{"formula": "ordered GaP0.75As0.25", "sg": "P3m1", "case": "biaxial ε∥ = -1%, (11-20) plane", "xc": "PET-MAD-S 1.6 (machine-learned potential)", "E_strain [meV per atom]": 2.147, "mean in-plane stress (negative in compression) [GPa]": -1.681}
{"formula": "Ni3PdAg", "sg": "C2/c", "xc": "EAM (force field)", "average volume per atom [Å^3/atom]": 13}
{"formula": "Ga2AlN3", "sg": "C2221", "xc": "GW (G0W0@r2SCAN)", "computed energy gap [eV]": 4.1, "observed": "Ga2AlN3 (alloy, P63mc): band gap = 4.09 eV (film, photoluminescence peak)"}
{"formula": "Li2BaMg2Ge2", "sg": "R-3m", "xc": "LDA", "formation energy from the elements [eV atom⁻¹]": -0.5}
{"formula": "TiMo3S6Te2", "sg": "P3m1", "xc": "BEEF-vdW", "formation energy from the elements [eV atom⁻¹]": -0.8}
{"formula": "Sr2Au3Sn", "sg": "R-3m", "xc": "r²SCAN", "formation energy from the elements [eV atom⁻¹]": -0.6}
{"formula": "Ga2N", "sg": "I41/amd", "xc": "PBEsol", "lowest ω_opt(Γ) (< 0 if imaginary) [cm-1]": -208.5}
{"formula": "NaSc2BiO6", "sg": "R3", "case": "under 4 GPa pressure", "xc": "PBEsol", "computed energy gap [eV]": 1.9}
{"formula": "Y2Zn2NiPtGe4", "sg": "C222", "xc": "LDA (VWN)", "DOS within ~0.4 eV of EF [states/eV per atom]": 0.242}
{"formula": "Ba2Sn3O8", "sg": "C2/m", "xc": "HISS", "lowest ω_opt(Γ) (< 0 if imaginary) [cm-1]": 99.42}
{"formula": "Cs2SrCaI2Br4", "sg": "I4/mmm", "case": "on the lattice of Cs2SrMnI2Br4", "xc": "M06-SX", "computed energy gap [eV]": 5.4}
{"formula": "Zr3Mo3C4", "sg": "C2", "xc": "HSE06", "average volume per atom [Å^3/atom]": 13}